Computed values

formula & space group & case & theory & mean atomic volume [Å^3/atom] & measured \\
\hline
Sr2Ir3Au & R-3m & - & DFT (r2SCAN) & 19.7 & - \\
tetragonal Ti-W-Co compound Ti$_{4}$WCo$_{3}$ & P4/mmm, #123 & - & EAM (force field) & 14.9 & - \\
CrMo & Fd-3m & - & OFR2 & 13.4 & - \\
rock salt niobium monocarbide & Fm$\bar{3}$m, #225 & under biaxial strain of -1% in the (110) plane & PET-OMAD-S (machine-learned potential) & 10.9 & unstrained NbC (Fm-3m): volume 11.16 Å³/atom (diffraction) \\
orthorhombic NbTa$_{2}$AsSb$_{2}$ & Amm2, #38 & - & DFT (LDA) & 19.2 & - \\
tetragonal Sc-Zr-Cu compound Sc$_{3}$ZrCu$_{2}$ & P4/mmm, #123 & - & r2SCAN+D3(BJ)+SOC & 18.8 & - \\
PtNO2F6 & Cmmm & at 6 GPa & r2SCAN+D3(BJ) & 11.0 & - \\
Li2TaBiO6 & R3 & +1.5% biaxial strain in the (0001) plane & MACE-MPA-0 (machine-learned potential) & 11.8 & - \\
orthorhombic Mg-Zn-Ga compound Mg$_{2}$ZnGa$_{5}$ & Cmmm, #65 & - & hybrid DFT (HSE06) & 18.0 & - \\
LaBrI2 & Cmcm & -3% biaxial strain in the (010) plane & r2SCAN+D3(BJ) & 35.8 & - \\
rutile (titania) & - & - & hybrid DFT (HSE06) & 10.3 & volume 10.41 Å³/atom (diffraction) \\
Ba4SnP & P4/mmm & - & PET-MAD-S 1.6 (machine-learned potential) & 42.8 & - \\
trigonal SrSWO$_{6}$ & P3, #143 & - & hybrid DFT (HSE06) & 14.7 & - \\
rhombohedral scandium gallium aluminum nitride Sc$_{2}$GaAl$_{2}$N$_{5}$ & R$\bar{3}$m, #166 & - & PET-MAD-S 1.6 (machine-learned potential) & 9.7 & - \\
CrB-type scandium monosilicide & - & - & hybrid DFT (HSE06) & 18.0 & - \\
CoTe2 & P-3m1 & - & DFT (LDA) & 21.1 & CoTe2 (Pnnm): volume 21.60 Å³/atom (diffraction) \\